First-principles data

GGA-PBEsol run on 0.8 µm of GaAs, doped to 1e15 cm⁻³ finished: formation energy relative to the binaries = 0.0 meV/atom
GGA-PBE run on BaYBi in I4/mmm finished: computed band gap = 0.00 eV
r²SCAN run on MoS2: monolayer MoS2 with 1 Mo and 2 S removed, structure 1920d6 finished: energy difference ΔE with respect to the starting configuration = -0.25 eV
r²SCAN+rVV10, against HSE06's band edges run on Rb3W2Br9 in P63/m, H interstitial defect finished: donor level below the CBM = 1.28 eV, acceptor level above the VBM = 1.38 eV, ionisation energy of the defect's deepest level with respect to the closer band edge = 0.60 eV
r²SCAN+rVV10 run on KHf3Pd5(001) surface in P4/nmm finished: specific surface energy = 0.27 J/m2
r²SCAN run on Y2Al2C3 in R-3m, He interstitial defect finished: He binding energy (one added atom) = -1.96 eV, partial atomic volume of a single added He atom = 4.1 Å3, change in total magnetic moment of the cell on adding one He atom = 0.00 Bohr magnetons
HSE06 with PBE spin-orbit shift and PBE potential alignment run on GaInAs2 on Ga2AsSb at +0% strain, anion first (remark: positive if it keeps its carrier in the second material) finished: valence-band discontinuity ΔEV = 0.331 eV, conduction-band discontinuity ΔEC = -0.226 eV
an optimally tuned hybrid (PBE-based) run on K3Cu3Se2S in Cmcm finished: tuned short-range Fock exchange fraction α = 39.9 %, spread of the Wannier function used for tuning = 2.49 Å²
RPBE run on −0.5% strained Pd3Pt/Ag/Pd(111) surface at 0 °C finished: εd = -1.61 eV, minimum exchange energy with the second layer = -0.08 eV, energy of CO adsorption = -1.50 eV
Our DFT code (PBE) run on NbN on nitride planes Al·Al·Al·Ga·Al·Al·Ga·Al·Al·Ga·Al on GaN at −0.5% strain, In in channel plane 4 (remark: planes in order from the GaN) finished: sheet concentration Ns = 15.7 10¹²/cm², min. buckling of a nitride atomic layer = 0.58 Å, depth of the two-dimensional electron gas = 8.02 Å, energy splitting between quantized subbands = 1.03 eV
HSE run on BiHgZnO3 in P2/m finished: computed band gap = 1.98 eV
VASP (LAK) run on Ga3InAs4/GaAs heterostructure with a cation-first interface and +0.7% strain in GaAs (remark: positive if it keeps its carrier in the second material) finished: conduction-band discontinuity ΔEC = -0.216 eV
r²SCAN run on Ti2Sn in P63/mmc finished: mean atomic volume = 18.2 Å^3/atom; vs experiment: volume 17.81 Å³/atom (diffraction)
r²SCAN+rVV10 run on Ti2In2N in P-3m1 finished: computed band gap = 0.00 eV
r²SCAN run on RbLiWO4 in I-4 finished: mean atomic volume = 18.7 Å^3/atom
Our DFT code (LDA) run on Pt in a dilute Cu–Pt alloy at 380 °C and −0.8 GPa (remark: positive pressure is hydrostatic tension) finished: vacancy-impurity binding energy EB = 0.114 eV, activation energy for vacancy–solute exchange = 1.18 eV, solute relaxation volume Ω_rel = 4.82 Å3, log₁₀ D_solute (cm²/s) = -21.35
GGA-PBE run on Ca2Ir2Ge(001) surface in Immm finished: workfunction = 2.07 eV
r²SCAN run on Pt3Cu2Ga(001) surface in C2/m finished: specific surface energy = 1.02 J/m2
r²SCAN run on Mg2Ti5N8 in C2/m finished: mean atomic volume = 10.1 Å^3/atom
r²SCAN run on sodium hexafluoroscandate (Na3ScF6) in R3 finished: computed band gap = 7.86 eV
Our DFT code (PBEsol) run on MgO: MgO with 1 C and 2 H added, and 1 Mg removed, in charge state +2, structure 32c488 finished: energy difference ΔE with respect to the starting configuration = -0.04 eV
r²SCAN run on AcPt2Sn2 in C2/m, no spin finished: formation energy from the elements = -0.95 eV/atom
VASP (PBEsol) run on ZnTe containing 25% CdTe, grown at 900 °C at an anion share of 0.3 and doped with copper (10^17.5 cm⁻³) and indium (10^16.3 cm⁻³) finished: log10 of the p-type carrier density in 1/cm³ = 18.12, base-10 logarithm of the equilibrium solubility in cm⁻³ = 19.59, dopant supersaturation = -0.734 eV
GGA-PBE run on Zr4Al3C6 in R3m finished: mean atomic volume = 12.4 Å^3/atom